Calculated properties

DFT (PBEsol) predicts that TiSiO₄ (Pmmm) (-1% (001) biaxial strain) has an average volume per atom of 9.0 Å^3/atom.

DFT (LDA) gives Cs₅RbAs₂ (P3m1) an average volume per atom of 42.6 Å^3/atom.

DFT (PBEsol) predicts that AgZn2GaO4 (Ama2) (remark: doubtful: it relaxed to a cell whose proportions differ from the given one's by over 8%) has an average volume per atom of 12.6 Å^3/atom.

SevenNet-0+D3(BJ) (machine-learned potential) gives HgCd₅S₅Te (P3m1) an average volume per atom of 26.8 Å^3/atom.

mBEEF gives Ga₄NP₂Sb (P3m1) an average volume per atom of 20.0 Å^3/atom.

PET-OMAD-S (machine-learned potential) gives SnO₂ (P2₁/c) an average volume per atom of 13.9 Å^3/atom. As measured, SnO2 (P42/mnm) has a volume of 11.91 Å³/atom (diffraction).

DFT (r2SCAN) predicts that RbIBr2 (R-3m) (+1.2% uniaxial strain along [0001]) has an average volume per atom of 54.6 Å^3/atom.

optB88-vdW predicts that SnOsVLi (F4̄3m) has an average volume per atom of 15.0 Å^3/atom.

PET-OMAD-S+D3(BJ) (machine-learned potential) gives C₁₀H₉BrClNO₂ (P2₁) (under 4 GPa) an average volume per atom of 8.7 Å^3/atom. Measurements on C10H9BrClNO2 (P21) at ambient pressure find a volume of 10.69 Å³/atom (110 K, diffraction).

SevenNet-l3i5 (machine-learned potential) predicts that CuMoNbTi (Pmmm) has an average volume per atom of 15.8 Å^3/atom.

DFT (r2SCAN) predicts that NaCl-type ZnTe has an average volume per atom of 23.4 Å^3/atom. Measurements on ZnTe (F-43m) find a volume of 28.22 Å³/atom (diffraction).

PET-OMAD-S (machine-learned potential) predicts that ScInN₂ (Pmc2₁) has an average volume per atom of 14.8 Å^3/atom.

PET-MAD-S 1.6 (machine-learned potential) gives Y₂Ta₃S₆ (R32) an average volume per atom of 19.0 Å^3/atom.

BEEF-vdW predicts that Hg₂Cd₂SSe₃ (R3m) has an average volume per atom of 30.2 Å^3/atom.

hybrid DFT (HSE06) predicts that Sn₃Cu₈ (C2/m) has an average volume per atom of 14.9 Å^3/atom.

MACE-MPA-0 (machine-learned potential) gives ZrTa2C (Cmmm) an average volume per atom of 16.3 Å^3/atom.